Sb$_{2}$Si$_{2}$Te$_{5}$ (#164); r²SCAN+D4; average volume per atom 29.0 Å³ per atom
Zn$_{2}$VN$_{3}$ (#36); G0W0 with the Bethe-Salpeter equation (from r²SCAN); lowest zero-momentum exciton energy E$_{X}$ (G0W0/BSE) 2.43 eV; calculated exciton binding energy included in the optical gap 0.16 eV
TmTaSi (P4/nmm); r²SCAN; formation energy from the elements -0.69 eV atom⁻¹
Ca2Zn17 (R-3m); r²SCAN, with independent particles; film k at 248 nm 2.58; thin-film refractive index (n) at λ = 248 nm 0.76
MnVSbO$_{6}$ (#60); r²SCAN+U; incompressibility 151 GPa
Ga$_{4}$SnSb$_{2}$Te (#121); perturbation theory (r²SCAN); ε$_{inf}$ specified in the AMSET settings 15.6
KNb$_{3}$O$_{8}$ (#14); HSEsol; average volume per atom 12.8 Å³ per atom; vs lab value: KNb3O8 (Cmcm): volume = 14.91 Å³/atom (diffraction)
CoTe (#194); r²SCAN; largest atomic magnetic moment 1.53 μB; μ_0M_s 0.00 T; absolute value of the spin polarization at E$_{F}$ 0.00 %; E(lowest non-FM order) − E(FM) -10 meV per magnetic atom
Ta$_{6}$GaC$_{4}$ (#63); r²SCAN; formation energy from the elements -0.63 eV atom⁻¹
Ti$_{2}$CS (#194); r²SCAN; formation energy from the elements -1.43 eV atom⁻¹
Zr$_{6}$RhBi$_{2}$ (#189), (11$\bar{2}$1) surface; r²SCAN; surface formation energy 1.45 J/m2
Cu$_{2}$BeGeTe$_{4}$ (#82), (101) surface; r²SCAN; surface formation energy 0.44 J/m2
Sc$_{3}$Ni$_{2}$Zn$_{9}$ (#71); r²SCAN; density 6.53 g/cm³; signed distance to the hull of all other phases (positive above) 34 meV/atom; cohesive energy per atom 2.81 eV atom⁻¹; density of states at the Fermi energy 0.64 per eV per atom
Li$_{2}$CaGeO$_{4}$ (#121); r²SCAN; hydrostatic piezoelectric coefficient d$_{h}$ 0.0 pC/N; maximum shear piezoelectric coefficient 39.9 pC/N; maximum thickness-shear electromechanical coupling coefficient k² 22.2 %
MgSb$_{4}$Te$_{7}$ (#164); strained cells' levels (r²SCAN, without spin-orbit coupling); hole deformation potential Ξ$_{h}$ 6.5 eV
MnCr$_{2}$Se$_{4}$ (#12); r²SCAN; average volume per atom 20.5 Å³ per atom
FeCo$_{5}$Ga$_{2}$ (#123), double counting: fixed, bands: r2scan, kelvin: 600; r²SCAN+DMFT at 600 K with a fixed double counting; sensitivity of the electrical resistivity to a factor-of-ten decrease in the assumed scattering rate 4 %; thermoelectric power factor S²σ of the paramagnetic phase at 600 K from DMFT 0.8 μW/(cm K²); paramagnetic DMFT electronic thermal conductivity at 600 K 8.9 W m⁻¹ K⁻¹
sinhalite (MgAlBO$_{4}$); r²SCAN+rVV10; formation energy from the elements -3.08 eV atom⁻¹
RhTi$_{3}$S$_{6}$ (#148), (2$\bar{1}$$\bar{1}$3) surface; r²SCAN; work function 5.06 eV
Cd$_{2}$ZnSe$_{2}$S (#36); r²SCAN; lattice contribution to the thermal conductivity at room temperature, maximized over direction (Boltzmann equation, r2SCAN functional) 5.68 W m⁻¹ K⁻¹
Cr$_{2}$SiO$_{4}$ (#70); r²SCAN+U; formation energy from the elements -2.38 eV atom⁻¹
ZnGeAsP (#24); r²SCAN; lattice thermal conductivity κ$_{a}$ at room temperature from r2SCAN BTE calculations 22.05 W m⁻¹ K⁻¹; b-axis κ$_{l}$ at room temperature obtained by solving the BTE with the r²SCAN functional 23.13 W m⁻¹ K⁻¹; κ$_{L}$ along c at room temperature (r2SCAN-BTE) 22.08 W m⁻¹ K⁻¹; phonon mean free path at 50% cumulative lattice thermal conductivity at room temperature (BTE, r2SCAN) 289.9 nm; isotopically pure average lattice thermal conductivity at room temperature (r2SCAN, BTE) 23.34 W m⁻¹ K⁻¹; Γ$_{4ph}$/Γ$_{total}$ of heat-carrying phonons at room temperature (r2SCAN, BTE) 7.8 %
V$_{2}$O$_{4}$F (#9); r²SCAN+U; average volume per atom 14.2 Å³ per atom
Mn$_{3}$Nb$_{6}$O$_{11}$ (#164); derived from Berry phases for the Born charges (r²SCAN+U); max. principal BEC of Nb 4.00 e
monoclinic Bi$_{2}$Te$_{2}$O$_{5}$(TeO$_{3}$)$_{2}$; HSE; calculated E$_{g}$ (direct) 4.20 eV; bandgap calculated with spin–orbit coupling (SOC) 3.74 eV; density 6.76 g/cm³; signed distance to the hull of all other phases (positive above) -4 meV/atom; vs lab value: Bi2Te2O5(TeO3)2 (chekhovichite, P21): density = 7.005 g/cm³ (from X-ray cell)
Tb$_{2}$CoOs$_{3}$ (#166); r²SCAN; formation energy from the elements -0.30 eV atom⁻¹
SrPdIn (#62); anisotropic Eliashberg theory in r²SCAN; anisotropic Eliashberg Tc with the r2SCAN functional (incl. SOC correction, if any) 0.0 K
Ba$_{4}$CaMn$_{2}$MoO$_{12}$ (#160); Boltzmann equation in r²SCAN+U (remark: without scattering by spins); κ$_{lat}$ anisotropy (most conductive over least conductive direction) at room temperature calculated with r2SCAN+U 1.02; lattice thermal conductivity along the least conductive direction at room temperature (r2SCAN+U) 1.20 W m⁻¹ K⁻¹; average lattice thermal conductivity at room temperature from the Boltzmann transport equation with r2SCAN+U 1.21 W m⁻¹ K⁻¹
MnFeSi$_{2}$ (#4); r²SCAN+DMFT at 600 K with a fixed double counting; sensitivity of the electrical resistivity to a factor-of-ten decrease in the assumed scattering rate 55 %
HfGeO4 (I41/a); first-order quasi-harmonic phonons in HSE06 (with r²SCAN's k-mesh correction); HSE06 volume at room temperature including vibrational effects 10.40 Å³ per atom; HSE06 share of the thermal expansion from γ > 0 modes offset by γ < 0 modes at room temperature 0.00 %; vs lab value: volume = 10.34 Å³/atom (diffraction)
AgCu$_{2}$AsTe$_{4}$ (#82), temperature: 300; r²SCAN+rVV10 (remark: without scattering by electrons; metallic, and in good metals electrons carry most of the heat; the lattice part leaves out scattering by electrons, so may be too high); lattice contribution to the thermal conductivity at room temperature, maximized over direction (Boltzmann equation, r2SCAN functional) 2.21 W m⁻¹ K⁻¹; isotopically pure average lattice thermal conductivity at room temperature (r2SCAN, BTE) 2.12 W m⁻¹ K⁻¹; lattice thermal conductivity κ$_{a}$ at room temperature from r2SCAN BTE calculations 2.21 W m⁻¹ K⁻¹; b-axis κ$_{l}$ at room temperature obtained by solving the BTE with the r²SCAN functional 2.21 W m⁻¹ K⁻¹; κ$_{L}$ along c at room temperature (r2SCAN-BTE) 1.88 W m⁻¹ K⁻¹
Sr$_{6}$CdHf(BO$_{3}$)$_{6}$ (#148); DD-RSH-CAM with spin-orbit coupling; offset of the lowest direct gap above the band gap calculated with DD-RSH-CAM 0.09 eV